formula	space group	theory	bulk modulus B [GPa]	experiment
L12 ZrRh₃	-	vdW-DF-cx	236	-
aluminum arsenide	-	PBE	67	bulk modulus = 77 GPa (zincblende)
MgFe2O4	Imma	PBEsol	161	MgFe2O4 (inverse spinel, Fd-3m): bulk modulus = 182 GPa (powder)
titanite-type CaSi₂O₅	-	r²SCAN0	192	bulk modulus = 178.2 GPa (titanite A2/a, isothermal, A2/a phase stable above about 0.2 GPa, K' fixed at 4, high-pressure X-ray diffraction)
pyrochlore yttrium dititanate	-	LDA	214	bulk modulus = 204 GPa (high-pressure X-ray diffraction)
huntite-type YAB	-	PBE0	204	-
BaMn2P2	I4/mmm	r²SCAN0	54	-
epsilon-iron monosilicide	-	optB86b-vdW	222	bulk modulus = 168 GPa (B20 cubic, 300 K, high-pressure powder XRD)
buetschliite (K₂Ca(CO₃)₂)	-	BLYP, Reuss's bound, as under hydrostatic pressure	33	bulk modulus = 48.8 GPa (single crystal, 298 K, single-crystal synchrotron XRD in helium to 6 GPa)
potassium chloride	-	SCAN	22	bulk modulus = 17.4 GPa (NaCl structure, 298 K, adiabatic)
palladium hydride	Fm-3m, no. 225	B3LYP	159	bulk modulus = 147 GPa (X-ray diffraction to 100 GPa)
δ-molybdenum mononitride	P6₃mc, no. 186	RPBE	315	bulk modulus = 345 GPa (powder, synchrotron X-ray diffraction in a diamond anvil cell)
TlCl	Pm-3m	PBEsol	30	bulk modulus = 23.63 GPa (CsCl type, single crystal, 298 K, adiabatic, ultrasonic pulse)
calcite (calcium carbonate)	-	HSEsol	84	bulk modulus = 67 GPa (powder, synchrotron X-ray diffraction to 1.75 GPa)
szomolnokite (FeSO4·H2O)	C2/c	PBE, Reuss's bound, as under hydrostatic pressure	42	bulk modulus = 45.2 GPa (high-pressure XRD)
Nb₄AlC₃ MAX phase	-	PBE+D3	231	-